Computed values

Compound  Symmetry  Functional  Theoretical band gap [eV]  experimental value
Na2ZnSe2  Ibam  HSE06  2.9  band gap 2.9 eV (powder, diffuse reflectance)